chalcopyrite ZnSiP2 (I-42d, no. 122) was studied in optB86b-vdW, where its lattice constant a equals 5.390 Å and its lattice constant c equals 10.497 Å. As measured, it has a = 5.4, c = 10.441 Å (chalcopyrite, 298 K).
RbCuZrS3 (Cmcm, no. 63) was studied in vdW-DF2, where its volume equals 24.4 Å³ per atom.
Within r2SCANh, NaIn(TeO3)2 (Pbca) (on the r2SCAN structure) is found to have a computed band gap of 4.26 eV.
Cd4As2Br3 (Pa-3, no. 205) was studied in DFT-r2SCAN, where its lattice constant a equals 12.745 Å. In experiments on it, a = 12.625 Å (150 K, diffraction).
LaRh (Cmcm) was studied in r2SCAN+D4, where its lattice constant a equals 3.957 Å, its lattice constant b equals 11.422 Å and its lattice constant c equals 4.126 Å.
Within revPBE+D3, CeN (Fm-3m) is found to have an energy of formation of -1.51 eV per atom. In the lab, CeN (Fm-3m) shows a formation enthalpy of -78.2 kcal/mol (298 K).
NdTe2 (P4/nmm, no. 129) was studied in DFT-PBEsol, where its lattice constant a equals 4.431 Å and its lattice constant c equals 9.053 Å. In the lab, NdTe2 (P4/nmm) shows a = 4.377, c = 9.06 Å (Cu2Sb type).
Within BEEF-vdW, cubic Laves phase ZrZn2 is found to have a net moment of 0.30 μB per atom. Experimentally, ZrZn2 (Fd-3m) has a saturation moment per atom of 0.0567 μB.
GdB6 (Pm-3m, no. 221) was studied in optB86b-vdW, where its bulk modulus equals 171 GPa. As measured, it has a bulk modulus of 190 GPa (single crystal, 298 K, X-ray compression).
Within rVV10, Ba2B10O17 (P-1) is found to have a lattice constant a of 6.755 Å, a lattice constant b of 9.895 Å, a lattice constant c of 10.062 Å, a cell angle α of 77.06 degrees, a cell angle β of 83.25 degrees and a cell angle γ of 73.55 degrees.
Within r2SCAN+D3, corundum-type Mg4Nb2O9 is found to have an energy of formation of -3.03 eV per atom. Measurements on it find a formation enthalpy of -4424 kJ/mol, or -3.057 eV/atom (powder, DSC heat of reaction of MgO with Nb2O5).
aragonite CaCO3 (Pnma) (on the r2SCAN structure) was studied in r2SCAN with independent particles and G0W0's gap, where absorption reaches 1 per μm, where its computed optical gap equals 8.46 eV.
NaSc(SeO3)2 (Pnma) (on the r2SCAN structure) was studied in DFT-HSE06, where its computed least direct gap equals 5.44 eV. When it is measured, the optical gap is 5.5 eV (298 K, UV-vis diffuse reflectance).
Within revPBE, Mn7SiO12 (I4_1/acd, no. 142) is found to have an isotropic shear modulus of 64.2 GPa, an isotropic Young's modulus of 169 GPa, an isotropic Poisson's ratio of 0.318, an elastic constant C11 of 227 GPa, an elastic constant C12 of 110 GPa and an elastic constant C13 of 114 GPa.
LaB6 (Pm-3m, no. 221) was studied in PBE0, where its volume equals 10.1 Å³ per atom. In the lab, it shows a volume of 10.26 Å³/atom (diffraction).
Within DFT-HSE06, Ba3Sr2Ti5O15 (C2/m, no. 12) is found to have an energy of formation of -3.24 eV per atom.
Within BEEF-vdW, orthorhombic PtSi is found to have a volume of 15.5 Å³ per atom. Experiment gives it a volume of 14.95 Å³/atom (diffraction).
B1 KBr was studied in DFT-PBEsol, where its elastic constant C33 equals 36.7 GPa, its elastic constant C44 equals 5.0 GPa and its elastic constant C66 equals 5.0 GPa. In the lab, it shows a C44 of 5.07 GPa (NaCl structure, single crystal, 298 K, adiabatic, ultrasonic).
Within RPBE, HT-LiCoO2 is found to have a lattice constant a of 2.875 Å and a lattice constant c of 14.234 Å. When it is measured, a = 2.817, c = 14.045 Å (layered rhombohedral).
Within vdW-DF2, KPb2Cl5 (P2_1/c, no. 14) is found to have a volume of 29.8 Å³ per atom. Experiment gives it a volume of 27.44 Å³/atom (diffraction).
antifluorite Li2S was studied in B3LYP, where its computed band gap equals 4.94 eV.
Within PET-OMATPES (a learned potential that was trained on r2SCAN), at its own relaxed structure and not DFT's, A15 V3Ir (Pm-3n) is found to have a volume of 13.5 Å³ per atom. Experimentally, V3Ir (Pm-3n) has a volume of 13.70 Å³/atom (diffraction).
Within SCAN, K2Mg(CO3)2 (R-3m) is found to have an elastic constant C33 of 67.9 GPa, an elastic constant C44 of 2.0 GPa and an elastic constant C66 of 67.7 GPa.
Nd3Ni13B2 (P6/mmm) was studied in DFT (LDA), where its energy of formation equals -0.39 eV per atom.
BaZnF4 (Cmc2_1, no. 36) was studied in DFT-r2SCAN, where its energy of formation equals -3.41 eV per atom.
Cr5Ge3 (I4/mcm, no. 140) was studied in DFT-r2SCAN, where its volume equals 14.7 Å³ per atom.
ErPdSb (F-43m, no. 216) was studied in HSE06+D3 (remark: 4f levels left out), where its computed band gap equals 0.44 eV. Experiment gives it a band gap of 0.28 eV (polycrystal, Arrhenius slope of high-temperature resistivity).
NaB15 (Imma, no. 74) was studied in LAK, where its lattice constant a equals 5.862 Å, its lattice constant b equals 10.281 Å and its lattice constant c equals 8.450 Å. Experimentally, it has a = 5.847, b = 10.298, c = 8.415 Å (diffraction, on the paper's own axes).
NaV2O5 (Pmmn) was studied in DFT (LDA), where its computed band gap equals 0.00 eV. Measurements on NaV2O5 (Pmmn) find an optical gap of 0.9 eV (single crystal, 300 K, ellipsometry).
Ba3Dy2P4S16 (Pbcn, no. 60) (with r2SCAN cell and atomic positions) was studied in G0W0 and the Bethe-Salpeter equation, for the lowest exciton, which may be dark or indirect (remark: 4f levels left out), where its computed optical gap equals 3.76 eV.
Within rVV10, defect chalcopyrite HgGa2Se4 is found to have a volume of 27.0 Å³ per atom.
Cr5B3 (I4/mcm, no. 140) was studied in r2SCANh, where its net moment equals 0.36 μB per atom.